Calculations on CdHgPtGd (space group F-43m, No. 216) (under uniaxial strain of +1.6% in the [111] direction) with DFT (PBE) yield an atomic volume of 21.9 A^3/atom.
Calculations on SiSn (space group P6_3mc, No. 186) with vdW-DF-cx yield an atomic volume of 27.3 A^3/atom.
As measured, SiC (R3m) has a volume of 10.36 Å³/atom (diffraction). With DFT (PBE), we obtain for 4H-SiC (space group P63mc) (started as P63mc (form 2)) an atomic volume of 10.5 A^3/atom.
With PET-OMat-S (machine-learned potential), we obtain for Cu2AlSb (space group Pmn21) (+3% uniaxial strain along [001]) an atomic volume of 16.9 A^3/atom.
With DFT (PBEsol), we obtain for NbZrCN (space group P4/mmm, No. 123) (+0.5% biaxial strain parallel to (001)) an atomic volume of 11.6 A^3/atom.
Measurements on unstrained SrFCl (P4/nmm) find a volume of 19.74 Å³/atom (diffraction). With DFT (PBEsol), we obtain for matlockite-type SrFCl (space group P4/nmm, No. 129) (+2.4% biaxial strain parallel to (001)) an atomic volume of 19.7 A^3/atom.
Calculations on Cu2AgCo2 (space group C2/m, No. 12) (under uniaxial strain of +2% in the [001] direction) with DFT (PBEsol) yield an atomic volume of 12.2 A^3/atom.
With DFT (PBE), we obtain for MoTaN2 (space group C2/m, No. 12) (under uniaxial strain of -2.4% in the [010] direction) an atomic volume of 10.4 A^3/atom.
Calculations on NbTaSc2O8 (space group P2, No. 3) (P2-ordered, unlike-pair fraction 75%) with DFT (r2SCAN) yield an atomic volume of 11.7 A^3/atom.
With PBE+D3(BJ), we obtain for LiHN2O6 (space group R32, No. 155) an atomic volume of 9.4 A^3/atom.
Measurements on Rh (Fm-3m) find a volume of 13.75 Å³/atom (diffraction). With PET-OMat-S (machine-learned potential), we obtain for Rh (space group Fm-3m) an atomic volume of 14.0 A^3/atom.
With MACE-MPA-0 (machine-learned potential), we obtain for Ca2SbPO6 (space group Fm-3m, No. 225) (at a pressure of 4 GPa) an atomic volume of 12.0 A^3/atom.
With DFT (PBE), we obtain for HfAl2SrO6 (space group P4/mmm, No. 123) an atomic volume of 10.2 A^3/atom.
When In (I4/mmm) at ambient pressure is measured, the volume is 26.14 Å³/atom (diffraction). Calculations on In (space group Pmmn, No. 59) (at a pressure of 1 GPa) with DFT (PBE) yield an atomic volume of 26.8 A^3/atom.
With DFT (PBE), we obtain for LuAl3O6 (space group R3) an atomic volume of 9.8 A^3/atom.
Calculations on ZnMgO2 (space group R-3m, No. 166) (-1% biaxial strain parallel to (0001)) with PET-OMat-S (machine-learned potential) yield an atomic volume of 9.8 A^3/atom.